Within r2SCAN meta-GGA, cubic SrTaO3 is found to have a V/N of 13 Å^3/atom.

When CdGa2S4 (I-4) is measured, the volume is 22.37 Å³/atom (diffraction). Within MACE-MPA-0 (machine-learned potential), defect chalcopyrite CdGa2S4 (space group I-4) is found to have a V/N of 24 Å^3/atom.

Within MACE-MPA-0 (machine-learned potential), LuVHg (space group No. 42) ((010)-plane biaxial strain: -1%) is found to have a V/N of 21 Å^3/atom.

Within vdW-DF-C09, NiCu (space group No. 65) is found to have a V/N of 11 Å^3/atom.

Experimentally, KCrS2 (R-3m) has a volume of 19.99 Å³/atom (diffraction). Within r2SCAN meta-GGA, O3-potassium chromium disulfide ((10-10)-layered antiferromagnetic order) is found to have a V/N of 20 Å^3/atom.

ordered In0.75Sc0.25N (space group No. 156) was studied in DFT (PBEsol), where its V/N equals 15 Å^3/atom.

Sn3Bi2 (space group No. 224) (at 0.5 GPa) was studied in PET-MAD-S 1.6 (machine-learned potential), where its V/N equals 38 Å^3/atom.

Within DFT (PBEsol), KScHf2O6 (space group No. 123) is found to have a V/N of 13 Å^3/atom.

In the lab, unstrained Mn2O3 (Ia-3) shows a volume of 10.44 Å³/atom (diffraction). Within DFT (PBEsol), Mn2O3 (space group Ia-3) (-0.75% uniaxial strain along [001]) is found to have a V/N of 10 Å^3/atom.

Within PET-OMat-S (machine-learned potential), PtNi3Cu2Al4 (space group No. 156) is found to have a V/N of 14 Å^3/atom.

Within DFT (PBE), Ti3V3C2N4 (space group C2/m) (+1.2% biaxial strain in the (001) plane) is found to have a V/N of 10 Å^3/atom.

Within DFT-LDA, GaGeSiO6 (space group No. 3) ((010)-plane biaxial strain: -1.5%) is found to have a V/N of 16 Å^3/atom.

Within PBE+U, Mn2NiF6 (space group No. 136) is found to have a V/N of 13 Å^3/atom.

As measured, SiO2 (P41212) has a volume of 14.27 Å³/atom (296 K, diffraction). alpha-cristobalite silicon dioxide (space group No. 92) was studied in non-SCC DFTB (tight binding), where its V/N equals 14 Å^3/atom.

Measurements on Co (P63/mmc) find a volume of 11.07 Å³/atom (diffraction). Within PET-OMat-S (machine-learned potential), hcp Co (space group P63/mmc) is found to have a V/N of 11 Å^3/atom.

Within Stillinger-Weber (force field), Cd2HgS2Se (space group P3m1) is found to have a V/N of 26 Å^3/atom.

Within PBE+U, Mn3Fe2O6 (space group No. 1) is found to have a V/N of 12 Å^3/atom.

Within DFT (PBEsol), cesium hexabromoselenate(IV) (space group No. 225) ((001)-plane biaxial strain: +1%) is found to have a V/N of 34 Å^3/atom.

Within DFT (PBE), AgAl3 (space group I4/mmm) is found to have a V/N of 17 Å^3/atom.

In the lab, HfSiO4 (I41/amd) shows a volume of 10.73 Å³/atom (diffraction). hafnium orthosilicate (space group No. 65) was studied in PBEsol+U, where its V/N equals 10 Å^3/atom.

When AlAs (F-43m) is measured, the volume is 22.67 Å³/atom (diffraction). Within CHGNet 0.3.0+D3(BJ) (machine-learned potential), zincblende aluminium arsenide (space group No. 216) is found to have a V/N of 23 Å^3/atom.

In the lab, TiC (Fm-3m) at ambient pressure shows a volume of 10.13 Å³/atom (diffraction). rock-salt TiC (space group Fm-3m) (at 8 GPa) was studied in PET-MAD-S 1.6 (machine-learned potential), where its V/N equals 10 Å^3/atom.

In experiments on SbO2 (Pna21), the volume is 12.90 Å³/atom (diffraction). Within MACE-MPA-0 (machine-learned potential), antimony(III,V) oxide (space group No. 136) is found to have a V/N of 14 Å^3/atom.

Within DFT (PBE), CoNi3Si4 (space group Pm) is found to have a V/N of 12 Å^3/atom.

GeSnN2 (space group R-3m) (at 7.5 GPa) was studied in MACE-MPA-0 (machine-learned potential), where its V/N equals 13 Å^3/atom.

Within PET-OMat-S (machine-learned potential), SnSiO4 (space group Pmn21) (+0.5% biaxial strain in the (001) plane) is found to have a V/N of 10 Å^3/atom.

Within PET-MAD-S 1.6 (machine-learned potential), Ag3Cu3Bi2 (space group No. 25) ((001)-plane biaxial strain: -3%) is found to have a V/N of 18 Å^3/atom.

Experimentally, GaP (F-43m) has a volume of 20.24 Å³/atom (diffraction). Within r2SCAN meta-GGA, zincblende gallium(III) phosphide is found to have a V/N of 20 Å^3/atom.

Zr2Ti2CN3 (space group R-3m) (+1.5% biaxial strain in the (0001) plane) was studied in DFT (PBEsol), where its V/N equals 11 Å^3/atom.

Within PET-OMAD-S (machine-learned potential), Hf2VC3 (space group C2/m) is found to have a V/N of 11 Å^3/atom.

ordered Hf0.5Zr0.5SiO4 (space group No. 119) (-1.2% [100] uniaxial strain) was studied in DFT (PBE), where its V/N equals 11 Å^3/atom.

ordered CdS0.25Se0.25Te0.5 (space group No. 6) (at 2 GPa) was studied in Stillinger-Weber (force field), where its V/N equals 29 Å^3/atom.